Calculated properties

formula, symmetry, system, theory, remark, result, experimental value
monoclinic La4GeAsTe2, "P2/m, monoclinic", -, r²SCAN+rVV10, -, cell volume per atom 32.0 Å^3/atom, -
orthorhombic Cu2CdGeTe4, "Ama2, orthorhombic", -, SevenNet-l3i5 (machine-learned potential), -, cell volume per atom 29.5 Å^3/atom, -
MoReS4, -, "sheet, +3% biaxial strain in its plane", LDA, -, theoretical band gap E_g 0.00 eV, -
monoclinic barium lanthanum silver selenide (BaLaAgSe3), "P2_1/m, monoclinic", -, PET-MAD-S 1.6 (machine-learned potential), -, ΔE_f -1.86 eV/atom, -
V2Rh2GaAl, P-6m2, -, MACE-MPA-0 (machine-learned potential), -, single-crystal elastic constant C44 9.96 GPa; ν (Hill average) 0.407; aggregate compressional wave velocity V_P 5.222 km s⁻¹; S-wave velocity of the polycrystalline material 2.071 km s⁻¹; Debye temperature Θ_D from the average sound velocity 289.3 K, -
Pt5Ni, Cmmm, -, BEEF-vdW, -, N(E) within ~0.2 eV of E_F 1.685 states/eV per atom; spin polarization P close to the Fermi level -34.53 %; largest local magnetic moment (spin contribution) 0.834 Bohr magnetons, -
rhombohedral copper indium manganese selenide (CuIn4MnSe8), "R3m, rhombohedral", -, r²SCAN, -, a 7.903 angstrom; lattice constant c 19.20 angstrom; crystal density 5.804 g cm⁻³; nearest-neighbor distance averaged over all atoms 2.577 angstrom, -
tetragonal Bi2O2Se, "I4/mmm, tetragonal", -, r²SCAN, -, theoretical direct band gap 1.770 eV, -
orthorhombic cobalt platinum silicide (CoPtSi2), "Pmc2_1, orthorhombic", -, vdW-DF-C09, -, N(E) within ~0.2 eV of E_F 0.255 states/eV per atom, -
monoclinic chromium zirconium niobium nitride (CrZr2NbN4), "C2/m, monoclinic", -, PBEsol, -, cell volume per atom 10.6 Å^3/atom, -
monoclinic C24H16S2, "P2_1, monoclinic", -, HSE06+D3(BJ), -, theoretical band gap E_g 2.40 eV, -
tetragonal manganese boride (MnB), "I4_1/amd, tetragonal", external pressure of 10 GPa, CHGNet 0.3.0 (machine-learned potential), -, cell volume per atom 7.8 Å^3/atom, MnB (Pnma) at ambient pressure: volume 8.58 Å³/atom (diffraction)
tetragonal lanthanum vanadium selenide (LaVSe4), "I4_1/a, tetragonal", -, AM05, -, m_e* 1.67 m₀, -
CsLuZnF6, P312, on the lattice of CsScZnF6, MGGAC, -, theoretical direct band gap 6.389 eV, -
tetragonal Ti-Ni-Al compound Ti3Ni5Al2, "P4/mmm, tetragonal", -, SevenNet-0 (machine-learned potential), -, lowest zone-center optical phonon frequency (negative if imaginary) 49.84 1/cm, -
FeGa4Al, I4/mcm, -, MACE-MPA-0 (machine-learned potential), -, cell volume per atom 15.3 Å^3/atom, -
rhombohedral potassium scandium telluride (KScTe2), "R-3m, rhombohedral", -, PET-OMat-S (machine-learned potential), -, cell volume per atom 33.1 Å^3/atom, -
tetragonal Ru-Rh-Ni-Al compound Ru2RhNiAl4, "P4mm, tetragonal", -, HSE06, -, theoretical band gap E_g 0.00 eV, -
rhombohedral Ga7As4Sb3, "R3, rhombohedral", -, SevenNet-l3i5 (machine-learned potential), -, bulk elastic modulus 49 GPa, -
RuPt4NiGe4, Amm2, -, HSE06, -, N(E) within ~0.2 eV of E_F 0.336 states/eV per atom, -
tetragonal Cd2GeSiN4, "I-42m, tetragonal", ε_biax = +1.5% in the (001) plane, PBEsol, -, hole effective mass (harmonic mean over directions) 1.466 m₀; E_strain 3.912 meV/atom; ⟨σ_∥⟩ (tension positive) 3.623 GPa, -
monoclinic chromium manganese chloride (CrMn2Cl6), "C2/m, monoclinic", -, r²SCAN+rVV10, doubtful, m_e* 2.66 m₀, -
rhombohedral Cu-Au-Ag-In compound CuAu2AgIn2, "R3m, rhombohedral", -, PBEsol, -, ΔE_f -0.01 eV/atom, -
trigonal Hf3Br2Cl4, "P3m1, trigonal", ε_biax = -1.5% in the (0001) plane, r²SCAN+D3(BJ), -, m_e* 0.55 m₀, -
tetragonal Fe-Ir compound Fe3Ir, "P4/mmm, tetragonal", -, RPA@PBEsol, doubtful: it includes the strain energy of another functional's geometry, ΔE_f -0.12 eV/atom, -
orthorhombic Ta-Mo compound Ta5Mo, "Cmmm, orthorhombic", external pressure of 12 GPa, MACE-MPA-0 (machine-learned potential), -, cell volume per atom 17.0 Å^3/atom, -
tetragonal tin zirconium titanium oxide (SnZrTi2O8), "P422, tetragonal", -, r²SCAN, -, absorption edge at α = 10 μm⁻¹ 3.898 eV; R(589 nm) 19.06 %; refractive index at a wavelength of 589 nm 2.548; imaginary part of the refractive index at 589 nm 0.061; refractive index at a wavelength of 193 nm 2.685; imaginary part of the refractive index at 193 nm 1.694, -
trigonal lead nickel fluoride (PbNi2F6), "P-31m, trigonal", -, SevenNet-l3i5 (machine-learned potential), -, cell volume per atom 14.7 Å^3/atom, -
trigonal molybdenum vanadium telluride (MoVTe4), "P-3m1, trigonal", "+2% biaxial strain in (0001), no Poisson relaxation", rev-vdW-DF2, -, net spin moment 0.14 μB per atom, -
C9H5N, P-1, +1.5% biaxial strain in the (010) plane, r²SCAN+D3(BJ), doubtful: the cell may not be fully relaxed, theoretical direct band gap 3.197 eV, -
trigonal barium nickel lithium silicide (Ba2NiLi3Si2), "P3m1, trigonal", -, r²SCAN, -, single-crystal elastic constant C33 75.20 GPa; single-crystal elastic constant C44 4.99 GPa; ν (Hill average) 0.320, -
tetragonal barium lead aluminum sulfide (BaPbAl4S8), "P422, tetragonal", ε_biax = -1.5% in the (100) plane, r²SCAN, -, cell volume per atom 24.0 Å^3/atom, -